When Al1 La3 S6 (R3) is calculated with r²SCAN, the mean electron effective mass is 1.02 m_e. We ran HSE on a (112̄0) slab of ordered Hf₀.₅Ti₀.₅Ni (about 8 Å thick (on the ordered crystal's own axes), with Co for the outermost Ni) and found that its density of states within about 0.2 eV of the Fermi level is 0.543 states/eV per atom. We ran HSE on Pb replacing Ge (Pb_Ge) in Ge2 Ir1 Mg1 Sr1 (I4̄m2) (1 in 10) and found that its density of states within about 0.4 eV of the Fermi level is 0.457 states/eV per atom. When a two-dimensional crystal of titanium dichloride (Fmm2) (4 layers) is calculated with HSE06+D3, the ionization energy is 4.46 eV. When a neutral missing Cu atom (v_Cu) in a sheet of copper(III) fluoride (32-atom cell) is calculated with r²SCAN, the ionization energy is 10.25 eV. We ran HSEsol on the (001) face of Fe2 Ir1 Rh6 (C2/m) (12.9 Å film) and found that its density of states within about 0.2 eV of the Fermi level is 0.651 states/eV per atom, its spin polarisation near the Fermi level is -5.72 % and its largest spin moment on one atom is 3.642 μB. We ran PET-OMat-S (machine-learned potential) on Sn replacing Pd (Sn_Pd) in Pd6 S1 (P3̄1c) (1 in 36) and found that its substitution energy is -0.93 eV. We ran r2SCANh on Ba6Hf3ZrO14 (Amm2) (remark: doubtful: it includes the strain energy of another functional's geometry) and found that its energy of mixing from Ba3Hf2O7 and Ba3Zr2O7 in the I4/mmm structure is 0.171 meV/atom. We ran r²SCAN on the (010) face of S3 Sc6 Se2 (C2/m) (11.0 Å film) and found that its density of states within about 0.2 eV of the Fermi level is 0.659 states/eV per atom. When ordered Ga₀.₂₅Al₀.₇₅N (Cc) is calculated with M08-SO, the computed widest gap near the Fermi level is 7.019 eV and the computed gap between filled and empty levels is 7.019 eV. As measured, Ga0.25Al0.75N (alloy, wurtzite, P63mc) has a band gap of 5.25 eV (film, 300 K, deep-UV photoluminescence). We ran GGA-PBEsol on BZrN2Cl (I-4m2) and found that its hole mass (harmonic mean over directions) is 1.056 m_e, its shear modulus (Hill average) is 34.09 GPa, its Young's modulus (Hill average) is 94.70 GPa, its elastic constant C11 is 180.8 GPa and its elastic constant C12 is 129.4 GPa. When a neutral missing Sn atom (v_Sn) in Hf3 N2 Sn1 (P6₃/mmc) (36-atom cell) is calculated with GGA-PBEsol, the density of states within about 0.4 eV of the Fermi level is 0.391 states/eV per atom.